First-principles data

[PBEsol+DMFT] hexagonal Ge2Ni3Ta (No. 194): largest lasting moment of a d shell in the paramagnet = 0.087 μB, largest instantaneous moment of a d shell = 1.002 μB, mass enhancement of the quasiparticles = 1.193
[HSE06] orthorhombic AsIrS (No. 31): onset of strong absorption (10 per μm) = 2.704 eV, reflectance at 589 nm = 35.82 %, refractive index at 589 nm = 3.981, extinction coefficient at 589 nm = 0.001, refractive index at 193 nm = 2.153, extinction coefficient at 193 nm = 2.775
[r²SCAN+rVV10] trigonal Na2IrF6 (disodium hexafluoroiridate) (No. 162), P = 7.5 GPa (remark: doubtful: the run may have ended in a false, metastable or unconverged electronic or spin state): density of states within about 0.2 eV of the Fermi level = 0.671 states/eV per atom, spin polarisation near the Fermi level = -99.61 %, largest spin moment on one atom = 0.575 μB
[PBEsol] trigonal CoCu2Ni3 (No. 156): lattice constant a = 2.466 Å, lattice constant c = 12.15 Å, density = 9.397 g/cm³, mean distance to the nearest neighbour = 2.449 Å, shortest distance from Co to its first shell of neighbours = 2.432 Å, longest distance from Co to its first shell of neighbours = 2.466 Å
[LDA] orthorhombic CaInIrSn (No. 36), P = 2 GPa: density of states within about 0.2 eV of the Fermi level = 0.454 states/eV per atom
[MACE-MPA-0 (machine-learned potential)] tetragonal In3Ir4Ti (No. 139): energy of formation = -0.30 eV/atom
[rev-vdW-DF2] trigonal GaHSiSr (No. 156), (10-10) in-plane biaxial strain of -2.4%: volume = 17.9 Å³/atom; vs experimental value: unstrained GaHSiSr (P3m1): volume = 19.00 Å³/atom (diffraction)
[HISS] triclinic C8H6N2O2S4 (No. 2), P = 0.5 GPa: mean electron mass = 1.01 m_e